According to LAK, YAlO3 (Imma) (+1.5% uniaxial strain along [001]) has a computed band gap Eg of 5.02 eV.
According to MS2, rhombohedral InGaSe3 (#155) has a computed band gap Eg of 0.00 eV.
At the PBE0 level, rhombohedral TiSiC2 (#160) shows a computed band gap Eg of 2.85 eV.
According to GW (G0W0@PBE), ZB gallium(III) arsenide has a computed band gap Eg of 0.96 eV. In experiments on it, the band gap is 1.42 eV (300 K, bulk).
At the LDA (VWN) level, orthorhombic TiPtSi4 (#22) (at 20 GPa) shows a computed band gap Eg of 0.00 eV.
According to PBEsol, rhombohedral In5Au2Sb7 (#160) has a computed band gap Eg of 0.00 eV.
At the r²SCAN level, Y2Sc2AlInN6 (P2/m) (-3% biaxial strain in the (001) plane) shows a computed band gap Eg of 0.91 eV.
At the PBEsol level, GeSi2 (Cm) shows a computed band gap Eg of 0.28 eV.
According to HSE06@PBE, GeBiSb3Te7 (P3m1) (remark: doubtful: the step to a band edge, which was taken from another method's bands, may not hold here) has a computed band gap Eg of 0.33 eV.
At the LDA level, tetragonal potassium palladium(II) chloride (K2PdCl4) (#123) shows a computed band gap Eg of 1.47 eV. When it is measured, the optical gap is 1.83 eV (single crystal, 8 K, optical absorption).
At the PBEsol level, TiO2 (Fd-3m) shows a computed band gap Eg of 3.31 eV. Measurements on TiO2 (TiO2(B)) find a band gap of 3.0 eV (n-type).
At the HSE06 level, triclinic Sn3PtSe8 (#2) (constrained to the Sn3PtS8 lattice) shows a computed band gap Eg of 0.53 eV.